Formula	Symmetry	System	Functional	Result	expt.
Be3N2	P63/mmc, #194	biaxial ε∥ = +2.4%, (0001) plane	HSE06	computed smallest valence-to-conduction band gap at the same k-point 5.969 eV; strain energy 13.90 meV/atom; direction-averaged in-plane stress σip (positive for tension) 13.14 GPa	Be3N2 (Ia-3): band gap 3.8 eV (film, ellipsometry)
AgAu2Cu2	C2/m, #12	-	PET-OMAD-S (machine-learned potential)	Voigt–Reuss–Hill shear modulus 31.33 GPa; aggregate Young's modulus Y (VRH) 87.75 GPa; highest Gamma-point phonon wavenumber of the calculated cell 181.7 cm^-1; enthalpy of mixing ΔH_mix from the C2/m end members Au3Cu2 and Ag3Cu2 -21.48 meV/atom; Poisson's ratio (Hill) 0.401; vL (polycrystal) 3.653 km s⁻¹	-
Sr2CuGe	R3m, #160	-	SevenNet-0 (machine-learned potential)	ΔEf -0.43 eV/atom	-
hexagonal MoTe2	-	+1% [11-20] uniaxial strain	r2SCAN+rVV10	strain energy 0.854 meV/atom; tension-positive uniaxial stress 1.130 GPa	-